Computed values

compound & space group & system & functional & remark & result & measured \\
\hline
TiSiC2 & No. 156 & - & MACE-MPA-0 (machine-learned potential) & - & formation energy -0.11 eV/atom & - \\
Rb2HgF4 & No. 139 & keeping the Cs2HgF4 lattice & GGA-PBEsol & - & avg. NN distance rNN 2.460 angstrom; average Rb-site bond length (9 nearest neighbors) 3.150 angstrom & - \\
Lu2ScAlO6 & P4/mmm & - & HSE06 hybrid DFT & - & calculated energy band gap 4.12 eV & - \\
NaFe2O3 & No. 164 & uniaxial [1-100] strain of +0.75% & GGA-PBE & not the ground state & lattice constant a 3.084 angstrom; lattice parameter c 7.880 angstrom; density ρ 4.699 g/cm3; avg. NN distance rNN 2.134 angstrom; shortest Na nearest-neighbour distance 2.401 angstrom; largest Na–ligand distance in the first coordination shell 2.409 angstrom & unstrained NaFe2O3 (P-3m1): a = 3.047, c = 7.778 Å (diffraction) \\
Na3H6TaO7 & No. 146 & (0001)-plane biaxial strain: +0.8% & GGA-PBE & - & V/N 10.5 Å3/atom & - \\
In2Al3NP4 & Cm & +1% biaxial strain in the (010) plane & GFN1-xTB (tight binding) & - & strain energy per atom 1.572 meV per atom; ⟨σ∥⟩ (tension positive) 1.192 GPa & - \\
Ti3GeO8 & No. 156 & (11-20)-plane biaxial strain: -1% & GGA-PBEsol & - & CBM effective mass 1.33 m0 & - \\
ordered ZrTeSe0.5S0.5 & No. 156 & - & r²SCAN+rVV10 & doubtful: it includes the strain energy of another functional's geometry & formation energy -1.37 eV/atom & - \\